Q: What does DFT-PBEsol give for Y4HfZr3O14 (R-3m) (under biaxial strain of +3% in the (0001) plane)?
A: The calculated band gap E_g is 2.88 eV.

Experiment gives unstrained CdS (hexagonal, P63mc) a band gap of 2.42 eV.
Q: What does hybrid DFT (HSE06) give for wurtzite cadmium sulphide (P6_3mc) (uniaxial strain ε = +0.5% along [1-100])?
A: The calculated band gap E_g is 2.18 eV.

Q: What does MACE-MPA-0 (machine-learned potential) give for ScAsO3 (R3m)?
A: The bulk modulus B_0 is 81 GPa.

Task: estimate the DFT (r2SCAN) result for AgAlSTe (Cc) (P1 order with 67% unlike pairs).
Answer: energy relative to the ordered I212121 structure -5.621 meV/atom

In experiments on Co2C (Pnnm), a = 4.447, b = 4.371, c = 2.897 Å (X-ray powder diffraction, on the paper's own axes). In experiments on unstrained Co2C (Pnnm), the density is 7.67 g/cm³ (X-ray density).
Task: estimate the DFT (r2SCAN) result for Co2C (Pnnm) (-1.6% uniaxial strain along [001]).
Answer: length of lattice vector a 4.348 Å, b-axis length 4.347 Å, lattice constant c 2.814 Å, theoretical density 8.110 g/cm^3, mean NN distance 1.877 Å and shortest C–X distance (X in the first shell) 1.877 Å

Q: What does hybrid DFT (HSE06) give for InAl4As4Sb (R3m) (under biaxial strain of -1% in the (0001) plane)?
A: The atomic volume is 24.8 Å^3/atom.

Q: What does PBEsol+SOC give for Pt7In (Fm-3m) (remark: doubtful)?
A: The electronic density of states near the Fermi level (within about 0.2 eV) is 1.035 states/eV per atom.

Q: What does HSEsol give for Ta4Co7Ag (R-3m) (uniaxial strain ε = -1% along [1-100])?
A: The electronic density of states near the Fermi level (within about 0.4 eV) is 0.549 states/eV per atom, the spin polarization around the Fermi energy is 12.81 % and the max. atomic spin moment m_s is 2.098 μ_B.

Task: estimate the DFT (LDA) result for PtCoGa (C2/m) (remark: doubtful: it includes the strain energy of another functional's geometry).
Answer: ΔE_f -0.32 eV per atom

Task: estimate the MACE-MPA-0 (machine-learned potential) result for PtFe15 (Pm-3m) (+1% uniaxial strain along [001]).
Answer: strain energy 0.504 meV/atom and uniaxial stress σ (positive in tension) 1.305 GPa

Task: estimate the DFT (r2SCAN) result for Eu2H3Cl (P-3m1).
Answer: magnetization M 2.33 Bohr magnetons per atom

Q: What does PET-OMAD-S (machine-learned potential) give for Zr2AuAg (Pmma)?
A: The bulk modulus B_0 is 122 GPa.

Q: What does hybrid DFT (HSE06) give for Au2CdGeS4 (Pmn2_1) (remark: doubtful)?
A: The optical constant k at λ = 589 nm is 0.000.

Task: estimate the r2SCAN+rVV10+SOC result for HfZr3Pb2As2 (P-6m2) (remark: doubtful: it includes the strain energy of another functional's geometry).
Answer: energy relative to the ordered P3m1 structure 0.020 meV/atom

Q: What does hybrid DFT (HSE06) give for BaBiSbB2O7 (R3)?
A: The length of lattice vector a is 5.109 Å, the lattice constant c is 22.58 Å, the theoretical density is 5.873 g/cm^3 and the mean NN distance is 1.668 Å.

Task: estimate the MACE-MPA-0 (machine-learned potential) result for Ag3SbO4 (P-43n).
Answer: ΔE_f -0.69 eV per atom

Task: estimate the DFT-PBEsol result for Mn6CoNi3 (P4mm) (remark: doubtful).
Answer: magnetization M 0.54 Bohr magnetons per atom

Task: estimate the DFT (LDA) result for Ti4CoGa3 (P4/mmm) (remark: doubtful: it includes the strain energy of another functional's geometry).
Answer: ΔE_f -0.50 eV per atom

Q: What does DFT-PBEsol give for Hf3Sc2In3 (Immm)?
A: The ΔE_f is -0.24 eV per atom.

Task: estimate the r2SCAN0 result for Mg8SeTe7 (Pmm2) (+4.5% uniaxial strain along [010]).
Answer: calculated band gap E_g 3.85 eV

Q: What does DFT (r2SCAN) give for Ni2Ge (P-62m) (-1% biaxial strain in the (0001) plane)?
A: The atomic volume is 11.7 Å^3/atom.

Task: estimate the BEEF-vdW result for Pt5NiAg4 (P4/mmm) (in the unit cell of Pt5NiZn4).
Answer: electronic density of states near the Fermi level (within about 0.2 eV) 0.776 states/eV per atom and max. atomic spin moment m_s 0.827 μ_B

Q: What does DFT (r2SCAN) give for Ti6CSe2 (C2/m)?
A: The ΔE_f is -0.88 eV per atom.

Task: estimate the HSE06+BSE result for Li6UO6 (hexalithium uranate) (R-3m) (uniaxial strain ε = +2% along [1-100]) (remark: doubtful).
Answer: binding energy of the first direct exciton 2.251 eV